Simulation summary

r2SCAN predicts that WTa3As4 (#9) has a lattice constant a of 7.031 Å, a lattice constant b of 12.40 Å, a lattice constant c of 7.309 Å, a density of 12.20 g/cm³, a mean distance to the nearest neighbour of 2.559 Å and a β of the conventional cell of 118.7 °. r2SCAN predicts that CuInBaS3 (#63) has a density of 5.136 g/cm³, a mean distance to the nearest neighbour of 2.530 Å, a lattice constant a of 3.962 Å, a lattice constant b of 13.20 Å, a lattice constant c of 10.19 Å and a mean distance from the In site to its 6 nearest neighbours of 2.670 Å. LDA predicts that MgCaSrSi7 (#115) (lattice fixed to that of SrCaMgGa7) (remark: doubtful) has a density of states within about 0.4 eV of the Fermi level of 0.401 states/eV per atom. PBEsol predicts that K2PdHg2Cl8 (C2/m) (+1.5% biaxial strain in the (100) plane) has a hole mass (harmonic mean over directions) of 2.674 m_e, an energy relative to the unstrained cell of 0.578 meV/atom and a mean in-plane stress, positive in tension of 0.328 GPa. rMS-RPBEl gives PbIr3Ca2 (#166) a volume of 20 Å³ per atom. HSE06 gives Sc8AsP5S2 (#71) a density of states within about 0.4 eV of the Fermi level of 0.198 states/eV per atom. PET-OMat-S (machine-learned potential) predicts that Al3Rh2Fe (#123) has a shear modulus (Hill average) of 110.6 GPa, a Young's modulus (Hill average) of 276.1 GPa, an elastic constant C11 of 319.9 GPa, an elastic constant C12 of 117.9 GPa, an elastic constant C13 of 111.4 GPa and an elastic constant C33 of 321.9 GPa. PET-OMat-S (machine-learned potential) gives Pt5V3 (#123) a volume of 15 Å³ per atom. SevenNet-l3i5 (machine-learned potential) gives HfSi3C2Ge2 (#115) a lowest optical phonon at the zone centre (negative if imaginary) of 30.84 cm⁻¹. r²SCAN+SOC gives Rh2GaAs (Pmc21) a density of states within about 0.2 eV of the Fermi level of 0.453 states/eV per atom. HSE06 predicts that ZnNiY2O6 (#12) (remark: doubtful: it includes the strain energy of another functional's geometry) has a formation energy of -2.3 eV per atom. PBEsol gives AlAu5NiRu (#25) a volume of 15 Å³ per atom. LDA predicts that LuN2 (#225) has a density of states within about 0.2 eV of the Fermi level of 1.253 states/eV per atom and a mean Fermi velocity of 3.537 10⁵ m/s. HSE06 predicts that Al6PtCo3Ru2 (#123) (remark: doubtful) has a volume of 13 Å³ per atom. r2SCAN gives Bi2Ba3O7 (#139) (remark: doubtful: two programs disagree under PBEsol) a shortest distance from Ba to its first shell of neighbours of 2.532 Å. r2SCAN gives PbCdF4 (P4/mmm) a formation energy of -2.5 eV per atom. HSE06 predicts that CaPdO3 (P63/mmc) (at 4 GPa) has a theoretical band gap of 3.0 eV. HSE06 predicts that GaSe (#225) has a theoretical band gap of 0.0 eV. In experiments on GaSe (layered), the band gap is 2.05 eV (300 K, direct). PET-OMat-S (machine-learned potential) predicts that Mo2V (#11) (remark: without LO-TO splitting) has a highest zone-center phonon of 266 cm⁻¹. PET-OMat-S (machine-learned potential) gives Co3PtNi2 (I41/amd) (remark: without LO-TO splitting) a highest zone-center phonon of 259 cm⁻¹. BEEF-vdW predicts that Cu has a bulk modulus of 122 GPa. When Cu (Fm-3m) is measured, the bulk modulus is 137.8 GPa. GW (G₀W₀@r²SCAN) gives CTe2 (#60) (under 1.5 GPa pressure) a theoretical band gap of 1.2 eV. PET-OMAD-S (machine-learned potential) gives Sc3Sb2Se (#71) a lowest optical phonon at the zone centre (negative if imaginary) of 57.36 cm⁻¹. r2SCAN predicts that Cr3V3Ge2 (#155) ((0001) plane strained biaxially by -1.6%) has a volume of 12 Å³ per atom. HSE06 predicts that Ti4W5 (I4/mmm) (+3.6% uniaxial strain along [100]) has a theoretical band gap of 0.0 eV. PBEsol+DMFT gives La2NiSe4 (Fmmm) a largest lasting moment of a d shell in the paramagnet of 0.547 μB, a largest instantaneous moment of a d shell of 1.080 μB and a mass enhancement of the quasiparticles of 2.789. HSE06 predicts that PbSiO4 (#216) has a lowest optical phonon at the zone centre (negative if imaginary) of -146.0 cm⁻¹. r2SCAN predicts that ScLaOSe2 (#129) (lattice fixed to that of LaInOSe2) has an electron effective mass of 0.52 electron masses. PBEsol gives Sc3Au2Zn2Sn2 (Cm) a density of states within about 0.2 eV of the Fermi level of 0.567 states/eV per atom, a shear modulus (Hill average) of 44.23 GPa, a Young's modulus (Hill average) of 114.7 GPa, a Poisson's ratio (Hill average) of 0.297, a longitudinal speed of sound in a polycrystal of 4.206 km/s and a transverse speed of sound in a polycrystal of 2.261 km/s. AM05 predicts that CuRbC2 (#131) has a volume of 25 Å³ per atom. As measured, CuRbC2 (P42/mmc) has a volume of 25.13 Å³/atom (diffraction). LDA predicts that PbTe (#194) (uniaxially strained by +2% along [0001], zero transverse strain) has an energy relative to the unstrained cell of 3.512 meV/atom and a uniaxial stress, positive in tension of 1.651 GPa. MS2 predicts that FeSc3N (#221) has a density of states within about 0.2 eV of the Fermi level of 0.737 states/eV per atom, a spin polarisation near the Fermi level of -14.64 % and a largest spin moment on one atom of 2.214 μB.